GGA-PBEsol gives Ge3C (R-3m, No. 166) (+0.8% (0001) biaxial strain) (remark: without LO-TO splitting) a highest-frequency Γ mode without LO–TO splitting of 632 cm⁻¹.
PET-OMat-S (machine-learned potential) predicts that Heusler Co2MnGa (+2% (111) biaxial strain) has a lowest zone-center optical phonon frequency (negative if imaginary) of 203.5 cm⁻¹.
DFT-LDA gives MgYCuZn (F-43m, No. 216) (keeping the MgScCuZn lattice) a DOS near E_F (about ±0.2 eV) of 0.445 states/eV per atom and an avg. Fermi velocity v_F of 5.235 10⁵ m/s.
GGA-PBEsol predicts that Cu2Co2PtNi (P4/mmm, No. 123) (+0.5% (001) biaxial strain) has a cell volume per atom of 11.6 Å³ per atom.
SevenNet-0 (machine-learned potential) gives VCrNi8 (P4/m, No. 83) (+1.2% (001) biaxial strain) a lowest zone-center optical phonon frequency (negative if imaginary) of 130.5 cm⁻¹.
vdW-DF-C09 gives Li2TlAlSe4 (I-4, No. 82) a directionally averaged hole effective mass (harmonic mean) of 0.477 m₀, a modulus of rigidity (Hill average) of 12.77 GPa, a Young's modulus E in the Hill approximation of 33.98 GPa, a second-order elastic constant C11 of 42.16 GPa and a second-order elastic constant C12 of 25.49 GPa.
GGA-PBEsol gives Cd5Sn3Se8 (R-3m) (-3% biaxial strain in the (0001) plane) a cell volume per atom of 23.1 Å³ per atom.
HSE gives Sc5TiW2Zn4 (I4mm, No. 107) a DOS near E_F (about ±0.4 eV) of 0.792 states/eV per atom.
B3PW91 predicts that CsRb3TeSe (I2_12_12_1, No. 24) has an energy of mixing ΔE_mix (reference states: CsRb3Te2 and CsRb3Se2, both in space group P-4m2) of 5.863 meV/atom.
TPSS predicts that MgGeN2 (R3m, No. 160) has a cell volume per atom of 12.0 Å³ per atom.
r²SCAN+rVV10+SOC predicts that CsSr2F5 (I4/mmm, No. 139) has a cell volume per atom of 19.1 Å³ per atom.
r²SCAN predicts that Ti2MoC (C2/m, No. 12) has an E_f of -0.49 eV atom⁻¹.
HSE predicts that PdPtSi2 (Pmn2_1, No. 31) has a DOS near E_F (about ±0.2 eV) of 0.185 states/eV per atom.
r²SCAN+SOC gives LaAu2Zn3 (P6/mmm, No. 191) (keeping the LaRh2Zn3 lattice) a DOS near E_F (about ±0.2 eV) of 0.532 states/eV per atom.
mBEEF gives SrAg5 (F-43m, No. 216) a DOS near E_F (about ±0.2 eV) of 0.442 states/eV per atom.
HSE gives BaBO3 (P1) a calculated E_g of 5.43 eV.
BEEF-vdW gives BaCu3O4 (Cmmm, No. 65) (under uniaxial strain of +4.5% in the [001] direction) a cell volume per atom of 16.4 Å³ per atom. In experiments on unstrained BaCu3O4 (Cmmm), the volume is 14.80 Å³/atom (diffraction).
rVV10 predicts that Sn2Pt2S3Se5 (Pm) (remark: doubtful) has an electron effective mass of 0.76 m₀.
OFR2 gives GaAlNAs (P222_1, No. 17) (remark: doubtful: it includes the strain energy of another functional's geometry) an E_f of -0.45 eV atom⁻¹.
DFT-LDA gives B3AlP3As (Pmm2, No. 25) a DOS near E_F (about ±0.2 eV) of 0.075 states/eV per atom.
GGA-PBEsol predicts that CoPtF6 (R-3, No. 148) (-1.6% (10-10) biaxial strain) has a magnetization M of 0.38 μ_B/atom.
GGA-PBEsol gives W5MoN6 (P3m1) (remark: without LO-TO splitting) a highest-frequency Γ mode without LO–TO splitting of 739 cm⁻¹.
optPBE-vdW predicts that Cd3Zn2S4Te (Imm2, No. 44) has an E_f of -0.70 eV atom⁻¹.
r²SCAN gives InGaAlAs3 (C222_1, No. 20) an electron effective mass of 0.07 m₀.